Calculated properties

1. Li2ReCl6 (R-3), sheet, 2 layers: PBE+D3(BJ) maximum local spin moment 2.202 μ_B
2. Bi2Te3 (R-3m), sheet, 1 layer: HSE06@PBE electron affinity χ 4.12 eV; vs observed: Bi2Te3 (R-3m): electron affinity 5.2 eV
3. CuAl₇ (P2/m), neutral Cu-on-Al antisite defect (Cu_Al) (site 5 of 5), supercell size: 32 atoms: LDA density of states within about 0.4 eV of the Fermi energy 0.368 states/eV per atom
4. WNbSi₄ (001) (I4₁/amd), 16.0 Å thick layer: PW91 (remark: doubtful: it includes the strain energy of another functional's geometry) surface formation energy 2.09 J/m2
5. C14 Laves phase NbFe₂ (101̄0), 4.1 Å thick layer: SevenNet-l3i5 (machine-learned potential) surface formation energy 1.98 J/m2
6. Si₇C₅Ge₂ (P1): r2SCAN density of states within about 0.4 eV of the Fermi energy 0.116 states/eV per atom
7. HfVO₄ (Cmmm), neutral Hf-on-vanadium antisite defect (Hf_V), supercell size: 24 atoms: PBEsol mean radial shift ⟨Δr⟩ of the defect's first neighbours (negative if inward) 0.104 Å, largest displacement magnitude among host-lattice atoms 0.119 Å
8. TiGeSi (Imm2), Ge-site Al (Al_Ge), with 11.1% aluminum: rev-vdW-DF2 density of states within about 0.4 eV of the Fermi energy 0.571 states/eV per atom
9. tetragonal CsAuBr₃, neutral Au vacancy (V_Au) (4-fold site), supercell size: 30 atoms: PBE mean radial shift ⟨Δr⟩ of the defect's first neighbours (negative if inward) 0.419 Å, largest displacement magnitude among host-lattice atoms 0.550 Å
10. ZrSiC₂ (P3m1), C-site N (N_C) (site 2 of 6), sublattice concentration 1/24: BLYP (remark: doubtful: it includes the strain energy of another functional's geometry) substitutional energy -0.44 eV
11. Sr₂FeO₄, thin (001)-oriented layer, thickness ≈ 12 Å, indices referred to the ordered cell, Pb substituted for the outermost Sr: PBEsol (remark: doubtful) density of states within about 0.2 eV of the Fermi energy 0.239 states/eV per atom, spin polarization ratio near the Fermi energy -51.35 %
12. Ta2AsP (Amm2): PET-OMAD-S (machine-learned potential) incompressibility 182 GPa
13. A-type Y₂O₃ (112̄0) (P3̄m1), 3.7 Å thick layer: PBE avg. NN distance rNN 2.121 Å, film thickness (nucleus to nucleus) 2.068 Å, closest atom–atom distance 2.097 Å
14. ScAlN2 (P3m1): PBE (remark: doubtful: it includes the strain energy of another functional's geometry) formation energy from the elements -1.62 eV per atom
15. NbMo₂CN₂ (P6̄m2): PBEsol density of states within about 0.4 eV of the Fermi energy 0.270 states/eV per atom
16. In₂AlP₂As (112̄0) (P3m1), 6.1 Å thick layer: PBEsol electron affinity χ 4.80 eV
17. Zn₃SSeTe (P3m1): PET-OMAD-S+D3(BJ) (machine-learned potential) formation energy from the elements -0.55 eV per atom
18. NaLiTa₂O₆ (R3): PBE volume per atom 12.5 Å^3/atom
19. KAgBr₂ (P3̄m1), neutral Ag-on-K antisite defect (Ag_K), supercell size: 36 atoms: PBE0 calculated width of the largest electronic gap close to EF 4.072 eV, calculated energy gap between occupied and unoccupied states 4.072 eV
20. Ga₂AuBi₃ (112̄0) (P6/mmm), 10.9 Å thick layer: PBE+D3(BJ) work function Φ 4.22 eV
21. SnSiGe2 (R3m), (11-20) surface, 8.3 Å film, hydrogen-capped: PBE ionization potential 4.58 eV
22. zinc-blende AlP (F-43m), (110) surface, 3.9 Å film: PBE surface formation energy 0.71 J/m2
23. VWMoSi₆ (Fmm2): PBE density of states within about 0.2 eV of the Fermi energy 0.320 states/eV per atom
24. anhydrite (CaSO₄) (Cmcm), (001) facet, 7.0 Å thick layer: r2SCAN+D3(BJ) electron affinity χ 1.20 eV
25. GeSi₂N₄ (010) (P2₁/m), 7.4 Å thick layer: HSE06 ionization potential 6.65 eV
26. LiGeTaO5 (C2/c), Co substituting for Li, 1 in 4: PBEsol a-axis lattice constant 7.629 Å, b 8.069 Å, c-axis length 7.555 Å, average distance from the dopant site to its 3 nearest neighbors 2.021 Å, change in cell volume per atom -0.192 %
27. Bi₄AsTe₄Cl (C2/m), nanosheet, 1L: PBE+D3 calculated Eg^dir 0.577 eV
28. Al₂PAs (112̄0) (R3m), 3.9 Å thick layer: PBE+D3(BJ) ionization potential 5.68 eV
29. MgCdZn₂O₄ (P3m1), neutral O vacancy (V_O) (next to 1 Cd and 3 Zn), supercell size: 32 atoms: PBEsol mean radial shift ⟨Δr⟩ of the defect's first neighbours (negative if inward) -0.149 Å, largest displacement magnitude among host-lattice atoms 0.446 Å
30. YSc₃B₈ (P6/mmm): rSCAN (remark: doubtful: it includes the strain energy of another functional's geometry) formation energy from the elements -0.83 eV per atom
31. CdZnSeTe (Pmm2), Se-site Bi (Bi_Se), with 25% bismuth: PBEsol a-axis lattice constant 4.347 Å, b 4.356 Å, c-axis length 6.073 Å, average distance from the dopant site to its 4 nearest neighbors 2.717 Å, change in cell volume per atom 3.385 %
32. InGaN₂ (112̄0) (P3m1), 5.0 Å thick layer: PBEsol calculated Eg^dir 0.618 eV; vs observed: In0.5Ga0.5N (alloy, wurtzite, P63mc): band gap 1.75 eV (film, 295 K, optical absorption)